Simulation summary

compound & space group & system & method & remark & result & experiment \\
\hline
MoPt$_{3}$Se$_{8}$ & C2/m & - & rev-vdW-DF2 & - & ΔH$_{f}$ -0.32 eV atom⁻¹ & - \\
Mg$_{3}$Co$_{4}$Ga & P4/mmm & - & MACE-MPA-0 (machine-learned potential) & without LO-TO splitting & maximum zone-center phonon frequency (no LO-TO splitting) 278 cm-1 & - \\
La2Cr2CSi2 & I4/mmm & - & PBEsol & - & ΔH$_{f}$ -0.48 eV atom⁻¹ & - \\
Pb2CaB6O12 & R-3 & - & HSE06 & - & onset energy of strong light absorption (abs. coeff. 10/μm) 6.291 eV; reflectance at 589 nm 6.976 %; refractive index at 589 nm 1.718; imaginary part of the refractive index at 589 nm 0.000; refractive index at 193 nm 2.415; imaginary part of the refractive index at 193 nm 0.307 & - \\
Y4RuNi3 & I4/mmm & I4/mmm order with 50% unlike pairs & PBEsol & - & ΔH$_{f}$ -0.34 eV atom⁻¹ & - \\
Hf2VCr2N5 & R3m & - & SevenNet-l3i5 (machine-learned potential) & - & Hill shear modulus 57.03 GPa; E$_{VRH}$ 157.8 GPa; elastic tensor component C$_{11}$ 363.2 GPa; elastic tensor component C$_{12}$ 269.5 GPa; elastic tensor component C$_{13}$ 153.8 GPa; elastic tensor component C$_{33}$ 252.3 GPa & - \\
NiAgIr$_{6}$ & P4/mmm & - & r2SCAN-L & - & V/N 14.5 Å³ per atom & - \\
Mo$_{4}$S$_{5}$Se$_{2}$Te & P3m1 & - & TASK & - & calculated band-gap energy 0.00 eV & - \\
NbPt$_{2}$Co & P4/mmm & - & vdW-DF-cx & - & mean density of states in a window of roughly ±0.2 eV centred on E$_{F}$ 0.415 states/eV per atom; average band velocity magnitude at E$_{F}$ 2.791 10⁵ m/s & - \\
NaSbO$_{3}$ & Cmcm & uniaxially strained by +1% along [010] & r²SCAN & - & first-shell Sb bond distance (max.) 1.988 Å; average transverse strain -0.195 % & - \\
AgCu$_{5}$ & R32 & - & r2SCAN+rVV10 & - & ΔH$_{f}$ 0.09 eV atom⁻¹ & - \\
MgCo2BiO6 & R3 & at 12 GPa & r²SCAN & - & mean density of states in a window of roughly ±0.2 eV centred on E$_{F}$ 0.354 states/eV per atom & - \\
C5H12O4 & I-4 & at 2 GPa & MS-B86bl & - & calculated band-gap energy 5.95 eV & - \\
Cu2Sb-type MnAlGe & P4/nmm & -2.25% biaxial strain in the (001) plane, other dimensions held & HISS & - & calculated band-gap energy 0.00 eV & unstrained MnAlGe (P4/nmm): band gap = 0 eV (metallic, no gap) \\
CuZnHgBS$_{4}$ & I-4 & - & HSE06 & - & calculated band-gap energy 1.93 eV & - \\
MoNi$_{7}$ & Fm-3m & - & PBEsol+SOC & - & magnetization M 0.13 Bohr magnetons per atom & - \\
Au3InSb2 & Cmcm & - & LDA & - & mean density of states in a window of roughly ±0.4 eV centred on E$_{F}$ 0.373 states/eV per atom & - \\
Zr$_{4}$Ta$_{4}$SiGe$_{3}$ & Pm & lattice fixed to that of Zr$_{4}$Mo$_{4}$SiGe$_{3}$ & vdW-DF2 & - & mean density of states in a window of roughly ±0.4 eV centred on E$_{F}$ 0.547 states/eV per atom & - \\
CrFe$_{4}$Rh & F-43m & - & PBEsol & doubtful & bulk modulus B$_{0}$ 202 GPa & - \\
Ca$_{3}$Mg$_{2}$Li$_{2}$P$_{4}$ & P-3m1 & - & r²SCAN & - & hole effective mass m$_{h}$* harmonically averaged over directions 0.359 m₀; median energy of optical excitations 4.612 eV & - \\
MnFe$_{8}$Ni$_{3}$ & Pmmm & external pressure of 5 GPa & MEAM (force field) & - & V/N 11.4 Å³ per atom & - \\
WMoRuCo5 & P1 & - & PET-OMat-S (machine-learned potential) & - & S-wave velocity of the polycrystalline material 3.301 km s⁻¹; elastic Debye temperature θ$_{D}$ 477.9 K & - \\
Na2ScRuO6 & Fm-3m & - & LDA & - & calculated band-gap energy 0.00 eV & - \\
MgLa$_{2}$Zn$_{3}$Al$_{4}$ & P-4m2 & - & PBEsol & - & lowest zone-centre optic mode frequency (negative when imaginary) 79.69 cm-1 & - \\
Mg$_{2}$ZnHgTe$_{4}$ & Aem2 & - & PET-MAD-S 1.6 (machine-learned potential) & - & Hill shear modulus 15.36 GPa; E$_{VRH}$ 40.69 GPa; maximum phonon frequency at Γ (simulation cell) 276.7 cm-1; relative energy vs. Pm ordering 0.294 meV atom⁻¹; Hill-averaged Poisson ratio 0.325; longitudinal sound speed in the polycrystalline material 3.363 km s⁻¹ & - \\
CoMn & P3m1 & +2.4% biaxial strain in the (10-10) plane & LDA & - & calculated band-gap energy 0.00 eV & - \\
Ga$_{3}$In$_{4}$As$_{4}$Sb$_{3}$ & R3m & - & r²SCAN & - & a-axis lattice constant 4.330 Å; c lattice constant 74.17 Å; volumetric mass density 5.517 g cm⁻³; avg. NN distance r$_{NN}$ 2.568 Å; minimum distance from Sb to its nearest neighbors 2.653 Å; first-shell Sb bond distance (max.) 2.838 Å & - \\
Ni$_{2}$PdAl & P4/mmm & - & WC & - & magnetization M 0.14 Bohr magnetons per atom & - \\
Pu$_{3}$Sn & P4mm & +1.5% (100) biaxial strain, out-of-plane dimension fixed & r²SCAN & doubtful: the result may have an error that comes from the set-up or the analysis & max. atomic spin moment m$_{s}$ 5.476 Bohr magnetons & - \\
γ''-FeN & - & - & HSE06 & - & mean density of states in a window of roughly ±0.2 eV centred on E$_{F}$ 0.291 states/eV per atom; average band velocity magnitude at E$_{F}$ 6.744 10⁵ m/s & - \\
Co$_{2}$ClI$_{5}$ & Amm2 & - & LDA & - & calculated band-gap energy 0.29 eV & - \\
Fr4NaAg3S4 & C2/m & at 2 GPa & revTPSS & - & calculated band-gap energy 1.91 eV & - \\